Simulation summary

orthorhombic TiMoN (titanium molybdenum nitride) in Fdd2, orthorhombic
functional: DFT-PBEsol
average DOS within approximately ±0.4 eV of the Fermi level: 0.717 states/eV per atom
ΔE relative to the Imma configuration: -1.470 meV per atom

monoclinic ordered HfBr$_{1.5}$Cl$_{1.5}$ in Cm, monoclinic
functional: optB88-vdW
remark: doubtful: it includes the strain energy of another functional's geometry
formation enthalpy: -1.8 eV/atom

cubic ordered ZnTe$_{0.25}$Se$_{0.75}$ in P-43m, cubic, at p = 4 GPa
functional: DFT-PBE
calculated minimum direct band gap: 1.144 eV

tetragonal YScInN$_3$ (yttrium scandium indium nitride) in I4mm, tetragonal
functional: DFT-HSE06
calculated minimum direct band gap: 1.774 eV

hexagonal OsSi (osmium silicide) in P6$_3$/mmc, hexagonal, starting prototype: NiAs
functional: DFT (LDA)
relative total energy (P213 phase taken as zero): 369.2 meV per atom

tetragonal ordered Sb$_{0.5}$As$_{2.5}$Ga$_2$ in I-4, tetragonal
functional: DFT-PBEsol
average volume per atom: 25 Å³ per atom

AlBP2 in P3m1, -2% biaxial strain in the (0001) plane
functional: DFT-r2SCAN
average volume per atom: 15 Å³ per atom

monoclinic ordered Ta$_{0.5}$Nb$_{0.5}$As$_{0.375}$P$_{0.625}$ in Pm, monoclinic, +1.6% strain along the [100] axis, no transverse cell relaxation
functional: DFT-PBE
⟨d$_{NN}$⟩: 2.563 angstrom
minimum distance from Ta to its nearest neighbors: 2.528 angstrom
longest Ta–neighbour distance in the first coordination sphere: 2.656 angstrom

trigonal GaB$_2$AsSb$_2$ in P3m1, trigonal
functional: DFT-PBE
bulk modulus: 70 GPa

monoclinic Ta$_4$Ru$_2$N$_3$ (tantalum ruthenium nitride) in C2/m, monoclinic, biaxial ε$_∥$ = +0.75%, (001) plane
functional: DFT-r2SCAN
average DOS within approximately ±0.2 eV of the Fermi level: 0.544 states/eV per atom
energy relative to the unstrained structure: 1.578 meV per atom
mean in-plane normal stress in the tension-positive convention: 2.993 GPa

CuF$_2$ (copper fluoride), ultrathin sheet, +1.2% equibiaxial in-plane strain
functional: DFT-PBEsol
largest local spin magnetic moment μ$_{spin}$: 0.000 Bohr magnetons

tetragonal HfVO$_4$ (hafnium vanadium oxide) in I-4m2, tetragonal
functional: DFT (LDA)
net spin moment: 0.1 μB per atom

B2 ScCd in Pm-3m
functional: DFT-r2SCAN
remark: doubtful
average DOS within approximately ±0.4 eV of the Fermi level: 0.823 states/eV per atom

orthorhombic ordered GaP$_{0.25}$As$_{0.75}$ in Amm2, orthorhombic, +3.6% strain along the [100] axis, no transverse cell relaxation
functional: HSE06@PBE
calculated electronic band gap: 0.7 eV
measured: GaP0.25As0.75 (alloy, F-43m): band gap = 1.72 eV (film, photoluminescence)

CuPt-ordered Ga$_{0.5}$Al$_{0.5}$As, uniaxial strain ∥ [1-100]: -3%
functional: DFT-PBE
unit-cell parameter a: 3.988 angstrom
lattice parameter c: 20.01 angstrom
density: 4.371 g/cc
⟨d$_{NN}$⟩: 2.460 angstrom
minimum distance from Ga to its nearest neighbors: 2.465 angstrom
longest Ga–neighbour distance in the first coordination sphere: 2.497 angstrom

beta-NiZn in Pm-3m, cubic
functional: DFT-r2SCAN
average DOS within approximately ±0.2 eV of the Fermi level: 0.571 states/eV per atom
average v$_F$: 4.802 10⁵ m/s

trigonal ordered ZnS$_{0.75}$Se$_{0.25}$ in P3m1, trigonal
functional: HSE06@PBE
calculated minimum direct band gap: 2.730 eV

Pt3TeSSe4 in Cm, at 3 GPa
functional: rev-vdW-DF2
average volume per atom: 20 Å³ per atom

AlInN2 in P-4m2, on the lattice of AlGaN2
functional: DFT-PBEsol
calculated electronic band gap: 1.7 eV
measured: Al0.5In0.5N (alloy, wurtzite, P63mc): optical gap = 2.56 eV (film, sputtered on sapphire, degenerate n-type 10^20-10^21 cm-3, Burstein-Moss shifted)

tetragonal Mn-Ni-Zn compound Mn$_2$NiZn in P4/mmm, tetragonal, uniaxial strain ∥ [100]: -1%
functional: DFT-PBE
net spin moment: 1.9 μB per atom

orthorhombic Cs$_2$Cr$_2$P$_2$O$_7$ in Imm2, orthorhombic
functional: DFT-r2SCAN
net spin moment: 0.5 μB per atom

monoclinic Hg$_2$ZnTe$_3$ (mercury zinc telluride) in C2, monoclinic, biaxially strained by +2% in the (100) plane, cell otherwise fixed
functional: DFT-PBEsol
wavenumber of the lowest-lying optical phonon at the Brillouin zone centre (negative if imaginary): 23.59 cm-1

Ge2PBr, sheet, -2% biaxial strain in its plane
functional: DFT (LDA)
m$_h$* (harmonic average over directions): 0.267 m₀
energy relative to the unstrained structure: 5.367 meV per atom
mean normal membrane stress (tension positive): -2.218 N/m

monoclinic NiAlF$_5$ (nickel aluminum fluoride) in C2/m, monoclinic, biaxially strained by +1.6% in the (001) plane, cell otherwise fixed
functional: DFT-r2SCAN
largest local spin magnetic moment μ$_{spin}$: 1.804 Bohr magnetons